DFT results

According to MACE-MPA-0 (machine-learned potential), K2ClBr in R-3m, No. 166 ((0001) biaxial strain, ε = -1.6%) has a strain energy Es of 1.508 meV per atom and an average in-plane stress (σxx + σyy)/2 (tensile > 0) of -0.431 GPa.
At the PBE level, a 2D sheet of WTe2 shows a lowest Γ-point phonon frequency excluding acoustic modes (imaginary reported as negative) of 118.1 cm⁻¹.
According to PBE, Cs2InSbBr6 in Fm-3m, No. 225 has a bulk modulus K of 20 GPa.
According to PBE, LiBSe2 in P3m1, No. 156 has a lowest Γ-point phonon frequency excluding acoustic modes (imaginary reported as negative) of 61.75 cm⁻¹.
At the PBE level, LiTlSnSb2 in P-4m2, No. 115 shows a mass density of 5.352 g/cm3, a ⟨dNN⟩ of 2.996 Å, a length of lattice vector a of 4.668 Å, a lattice parameter c of 8.168 Å and an average of the 4 shortest interatomic distances from the Sb site of 2.921 Å.
According to PBE+D3(BJ), HfPtSe4 in P2/m has a shortest Se–neighbor distance in the first coordination shell of 2.545 Å and a maximum distance from Se to its first-shell neighbors of 2.669 Å.
At the LDA level, fluorite-type PtGa2 shows an average volume per atom of 16.8 A^3/atom. Measurements on it find a volume of 17.21 Å³/atom (diffraction).
At the LDA level, HfTaSSe3 in P3m1, No. 156 shows a DOS within ~0.2 eV of EF of 0.429 states/eV per atom.
At the LDA level, GeSiAs2O in Cc (-1.2% biaxial strain in the (100) plane) shows a conduction-band effective mass of 0.32 m0.
According to r2SCAN, Hf2ZrTiO8 in Pmm2, No. 25 (pressure: 4.5 GPa) has a harmonic mean of the directional hole effective masses of 1.600 m0.
According to PBE, a 2D sheet of AgP2BiSe6 (remark: doubtful) has an electron affinity of 4.28 eV.
According to rev-vdW-DF2, CuSe2O5 in C2/c, No. 15 ((010) biaxial strain, ε = -0.75%) (remark: not the ground state) has an average volume per atom of 13.7 A^3/atom. Experiment gives unstrained CuSe2O5 (C2/c) a volume of 13.97 Å³/atom (292 K, diffraction).
According to MACE-MPA-0 (machine-learned potential), Pt6TaGeSi in P-6 (remark: doubtful: it relaxed to a cell whose proportions differ from the given one's by over 8%) has an E_form of -0.44 eV per atom.
According to rVV10, Pt2GeSi in Pmc21, No. 26 (+1.6% [100] uniaxial strain, lateral dimensions fixed) has a DOS within ~0.2 eV of EF of 0.242 states/eV per atom.
At the PBE level, Al3PAs2 in I-4m2, No. 119 (uniaxial strain ∥ [001]: +1.2%) shows a strain energy Es of 0.766 meV per atom and a longitudinal stress in uniaxial tension (+) or compression (−) of 0.938 GPa.
At the rev-vdW-DF2 level, Al4P3 in R-3m, No. 166 shows an E_form of -0.33 eV per atom.
According to SevenNet-0 (machine-learned potential), CsRb3Cl2Br2 in I4/mmm, No. 139 has a lowest Γ-point phonon frequency excluding acoustic modes (imaginary reported as negative) of 20.57 cm⁻¹.
According to SevenNet-0 (machine-learned potential), Al2AsSb in R3m (+3% uniaxial strain along [11-20]) (remark: without LO-TO splitting) has a highest-frequency Γ mode without LO–TO splitting of 310 cm⁻¹.
According to PBEsol, ScZrRu3Ni3 in P-4m2 (at 5 GPa) has a volumetric strain of -2.306 %.
According to PET-OMat-S (machine-learned potential), WCrO6 in P4/mmm, No. 123 has a GH of 98.57 GPa, a VRH Young's modulus of 239.9 GPa, an elastic constant C11 of 441.4 GPa, an elastic constant C12 of 15.34 GPa, an elastic constant C13 of 0.76 GPa and an elastic constant C33 of 361.7 GPa.
At the PW91 level, α-CsPbI3 in Pm-3m, No. 221 shows a computed electronic band gap of 1.43 eV.
According to PBEsol, Mn6AgAlC2 in P4/mmm, No. 123 has an average volume per atom of 11.1 A^3/atom.
According to mBJ, Y2ZrO5 in Cmcm has a computed direct band gap of 5.672 eV.
At the PBEsol+D3(BJ) level, Cs2PbSnBr6 in P4/m, No. 83 shows a harmonic mean of the directional hole effective masses of 0.131 m0.
At the PBEsol level, VWO5 in Amm2, No. 38 shows an E_form of -2.21 eV per atom.
According to LDA, MgCdAlGa3O8 in R3m, No. 160 has an average volume per atom of 10.6 A^3/atom.
At the GW (G0W0 from PBE) level, InGaP2 in P3m1 (+2% uniaxial strain along [0001], other dimensions held) shows a computed direct band gap of 1.166 eV. Experimentally, unstrained Ga0.5In0.5P (alloy, F-43m) has a band gap of 1.98 eV.
According to MACE-MPA-0 (machine-learned potential), Ti6BSi2 in P-62m (-0.8% biaxial strain in the (0001) plane) has an average volume per atom of 14.5 A^3/atom. Experiment gives unstrained Ti6BSi2 (P-62m) a volume of 14.86 Å³/atom (diffraction).
According to PBE+D3(BJ), SnSSe in P3m1, No. 156 (using the GeSSe cell parameters) (remark: doubtful: the gap is so narrow that the bands may be inverted) has a harmonic mean of the directional hole effective masses of 0.364 m0.
According to SevenNet-0 (machine-learned potential), Sr2MnO3 in Immm has a bulk modulus K of 76 GPa.
According to AM05, Hg2Mn2N in Cmmm, No. 65 has a DOS within ~0.4 eV of EF of 0.639 states/eV per atom and a largest local magnetic moment (spin contribution) of 4.271 μB.
According to PET-OMAD-S (machine-learned potential), MgCdZn2S4 in P3m1 (-3% uniaxial strain along [0001], other dimensions held) has a strain energy Es of 7.097 meV per atom and a longitudinal stress in uniaxial tension (+) or compression (−) of -3.597 GPa.